Simulation summary

- HfZr2TiPt4 (Pm): r2SCAN volume 18 Å³/atom
- LaPaO4 (R-3m): HSE06 volume 14 Å³/atom
- ZrTa2S6 (P-31m): r²SCAN+rVV10 volume 20 Å³/atom
- hexagonal MoHf2C3 (P63/mmc): r2SCAN volume 12 Å³/atom
- monoclinic MnCs3O3 (P21/c): r²SCAN+U volume 24 Å³/atom
- rock-salt YAs (Fm-3m), no spin: r2SCAN volume 25 Å³/atom; vs experiment: YAs (Fm-3m): volume 24.21 Å³/atom (diffraction)
- triclinic K2I4O11 (P1): HSE06 volume 19 Å³/atom
- monoclinic ZrBiSrCs3Te3 (P21/c): r2SCAN volume 48 Å³/atom
- orthorhombic CrCuPbS3 (Pnma): r²SCAN+rVV10 volume 19 Å³/atom
- PF3 (R-3): HSE06+D3 volume 19 Å³/atom
- orthorhombic TlKTe (Pnma): r²SCAN+rVV10 volume 36 Å³/atom
- hexagonal VGe2 (vanadium digermanide) (P6222): r2SCAN volume 14 Å³/atom
- orthorhombic IrRe (Pmma): r2SCAN volume 14 Å³/atom
- TaCu3Po4 (P-43m): r2SCAN volume 28 Å³/atom
- tetragonal AuBa2P (I41/amd): r²SCAN+rVV10 volume 36 Å³/atom
- rhombohedral Sn29Zn5Ba4K2 (R3): r²SCAN+rVV10 volume 32 Å³/atom
- rhombohedral V2ScAgTe4 (R3m): r2SCAN volume 26 Å³/atom
- tetragonal BeSiS3 (P42/mnm): r²SCAN+rVV10 volume 19 Å³/atom
- MgH2 (Cmce): r2SCAN volume 12 Å³/atom; vs experiment: MgH2 (P42/mnm): volume 10.27 Å³/atom (diffraction)
- Ni3ZnSi2 (P6/mmm): r2SCAN volume 13 Å³/atom
- hexagonal VMg3S4 (P-6m2): r²SCAN+rVV10 volume 17 Å³/atom
- monoclinic WSc2O6 (P2/c): r²SCANh volume 11 Å³/atom
- orthorhombic GaTeBr (Pmn21): HSE06+D3 volume 31 Å³/atom
- chalcopyrite cadmium silicon diarsenide: r2SCAN volume 24 Å³/atom